Calculated properties

Q: What does HSE give for the (010) surface of CoPdAu2Sn4 [C2/m] (10.3 Å film) (remark: doubtful: it includes the strain energy of another functional's geometry)?
A: The surface energy is 1.00 J m⁻².

Q: What does HSE give for the point defect Ti_Nb in cubic ordered Ta₀.₅Nb₀.₅W [F4̄3m] (1 in every 8 substituted)?
A: The substitution energy is 0.23 eV.

Q: What does GGA-PBEsol give for monoclinic Sc₂Al₃Ge₂ [C2/m]?
A: The density of states within about 0.4 eV of the Fermi energy is 0.312 states/eV per atom, the arithmetic mean of the Voigt and Reuss shear moduli is 65.03 GPa, the Hill-averaged Young's modulus is 158.0 GPa, the Poisson's ratio ν_H in the Hill approximation is 0.215, the longitudinal acoustic velocity (polycrystalline average) is 6.436 km/s and the isotropic aggregate V_S is 3.879 km/s.

Task: estimate the GGA-PBEsol result for a hexagonal Ti₄SnBiN₂(112̄0) slab [P6̄m2] (8.0 Å slab).
Answer: density of states within about 0.2 eV of the Fermi energy 0.643 states/eV per atom

Task: estimate the HSE result for the (110) surface of Ru3Ir2NiAl2 [P4/mmm] (7.7 Å film).
Answer: calculated bandgap 0.00 eV

Task: estimate the HSE result for a trigonal SrZn₂P₂(112̄0) slab [P3̄m1] (8.1 Å slab).
Answer: calculated minimum direct energy gap 1.919 eV
In experiments on bulk SrZn2P2 (P-3m1), the smallest direct gap is 1.89 eV (powder, diffuse reflectance).

Q: What does HSE give for a monoclinic BaGaSnSb₃(010) slab [P2₁/m] (4.5 Å slab) (remark: doubtful: this k-mesh is coarse for a metal)?
A: The electron affinity is 3.15 eV.

Task: estimate the r²SCAN result for the point defect V_Fe⁰ (next to 6 Co and 6 Fe) in rhombohedral Fe₂Co₂Pt [R3m] (35-atom supercell).
Answer: mean outward relaxation of the nearest neighbours around the defect -0.036 Å and greatest distance moved by any host atom 0.067 Å

Q: What does SevenNet-l3i5 (machine-learned potential) give for triclinic Mg₃BeCd₂Se₆ [P1]?
A: The isotropic aggregate V_S is 2.016 km/s and the Debye temperature (elastic) is 227.5 K.

Q: What does HSE12s give for the point defect Sn_In in trigonal Mg₃Pd₄In₂ [P3̄m1] (1 in every 8 substituted)?
A: The density of states within about 0.4 eV of the Fermi energy is 0.305 states/eV per atom.

Q: What does GGA-PBEsol give for a neutral Au vacancy in K3AuSn4 [Pmmn] (32-atom cell)?
A: The calculated HOMO-LUMO energy gap ΔE_HL is 0.000 eV.

Task: estimate the r²SCAN result for orthorhombic Ti₂In₂AgAl₃ [Pmmm].
Answer: cell volume per atom 17.4 Å³/atom